DFT results

PET-OMat-S+D3(BJ) (machine-learned potential) gives In6Se5S (space group Cm, #8) a volume of 29 Å³/atom.
DFT (r2SCAN) predicts that HfCo2 (space group Fd-3m, #227) (remark: doubtful) has a volume of 14 Å³/atom. In the lab, HfCo2 (Fd-3m) shows a volume of 13.68 Å³/atom (diffraction).
PET-OMAD-S (machine-learned potential) gives hcp strontium (space group P6_3/mmc, #194) a volume of 52 Å³/atom. Measurements on Sr (Fm-3m) find a volume of 56.32 Å³/atom (diffraction).
DFT (r2SCAN) gives ordered Sn0.0625Ge0.1875Si0.75 (space group R3m, #160) (-0.75% (0001) biaxial strain) a volume of 21 Å³/atom.
CHGNet 0.3.0 (machine-learned potential) gives CaTa2O6 (space group P42/mnm) (+1.6% biaxial strain in the (100) plane) a volume of 13 Å³/atom. Measurements on unstrained CaTa2O6 (Pnma) find a volume of 12.41 Å³/atom (diffraction).
DFT (PBEsol) predicts that rutile-type tantalum(IV) oxide has a volume of 12 Å³/atom. Measurements on TaO2 (I41/a) find a volume of 11.31 Å³/atom (diffraction).
WC gives PbCd2SSe2 (space group P-3m1, #164) (+1.2% (0001) biaxial strain) a volume of 24 Å³/atom.
PET-MAD-S 1.6 (machine-learned potential) gives WCu5 (space group P6322) (at 6 GPa) a volume of 12 Å³/atom.
DFT (PBEsol) predicts that Fe7CoPdNi5 (space group P4mm) has a volume of 11 Å³/atom.
DFT (r2SCAN) gives ZrNbCN (space group Pmm2) a volume of 12 Å³/atom.
PBE+U gives Cs4FeGe2O7 (space group P-1) a volume of 23 Å³/atom.
DFT (PBE) predicts that scandium orthoniobate (ScNbO4) (space group Cmmm, #65) has a volume of 12 Å³/atom.
rSCAN predicts that Ba2SrSn3O9 (space group P4/mmm) has a volume of 14 Å³/atom.
PET-OMAD-S (machine-learned potential) predicts that HfTi2VSi8 (space group Pm, #6) has a volume of 14 Å³/atom.
DFT (PBEsol) predicts that GeZrTi2O8 (space group P-4m2, #115) has a volume of 10 Å³/atom.
PET-MAD-S 1.6 (machine-learned potential) gives CuZnBiS4 (space group I-4) (at 0.5 GPa) a volume of 23 Å³/atom.